Computed values

We ran r2SCAN+D3(BJ) on ZrPt2Se5Te (Cm) and found that its unit-cell edge length a is 6.361 Å, its b lattice parameter is 11.09 Å, its c is 6.483 Å, its ρ is 7.664 g cm⁻³, its ⟨d_NN⟩ is 2.544 Å and its β (conventional cell) is 107.9 degrees.
When Zn3Al2S5Se (R3) (-1.5% biaxial strain in the (0001) plane) is calculated with DFT (r2SCAN), the unit-cell edge length a is 6.537 Å, the c is 18.52 Å, the ρ is 3.557 g cm⁻³, the ⟨d_NN⟩ is 2.294 Å, the shortest S–neighbor distance in the first coordination shell is 2.259 Å and the longest center-to-vertex distance in the S coordination polyhedron is 2.373 Å.
We ran r2SCAN+D3(BJ) on Au2Br3Cl (Pm) (at 2 GPa) and found that its unit-cell edge length a is 6.688 Å, its b lattice parameter is 3.676 Å, its c is 7.121 Å, its ρ is 7.289 g cm⁻³, its ⟨d_NN⟩ is 2.516 Å and its shortest Br–neighbor distance in the first coordination shell is 2.543 Å.
When tetragonal TaCoAl5 (P4/mmm) is calculated with DFT (r2SCAN), the unit-cell edge length a is 4.041 Å, the c is 6.493 Å, the ρ is 5.871 g cm⁻³ and the ⟨d_NN⟩ is 2.517 Å.
We ran hybrid DFT (HSE06) on monoclinic Sr2Li2HfSe5 (C2/m) ((001) plane strained biaxially by -1%) and found that its unit-cell edge length a is 13.62 Å, its b lattice parameter is 4.013 Å, its c is 10.23 Å, its ρ is 5.230 g cm⁻³, its ⟨d_NN⟩ is 2.653 Å and its shortest Sr–neighbor distance in the first coordination shell is 3.063 Å.
When Zr2AuZn (Pmm2) is calculated with DFT (r2SCAN), the unit-cell edge length a is 3.078 Å, the b lattice parameter is 4.841 Å, the c is 5.110 Å, the ρ is 9.700 g cm⁻³ and the ⟨d_NN⟩ is 2.885 Å.
We ran DFT (r2SCAN) on hexagonal close-packed Ir and found that its unit-cell edge length a is 2.735 Å, its c is 4.432 Å, its ρ is 22.24 g cm⁻³, its ⟨d_NN⟩ is 2.721 Å and its mean Ir–neighbor distance (12 nearest neighbors) is 2.728 Å. In the lab, Ir (Fm-3m) shows a density of 22420 kg/m³, or 22.42 g/cm³ (at STP).
When 1T-PdTe2 (+2% uniaxial strain parallel to [11-20]) is calculated with DFT (r2SCAN), the unit-cell edge length a is 4.070 Å, the c is 5.216 Å, the ρ is 7.925 g cm⁻³, the ⟨d_NN⟩ is 2.719 Å, the shortest Te–neighbor distance in the first coordination shell is 2.719 Å and the longest center-to-vertex distance in the Te coordination polyhedron is 2.730 Å. Experiment gives unstrained PdTe2 (Cd(OH)2 (C6) type, P-3m1) a density of 8.3 g/cm³ (single crystal, X-ray density). Experiment gives unstrained PdTe2 (CdI2 type, P-3m1) a = 4.037, c = 5.132 Å (300 K, powder XRD refinement).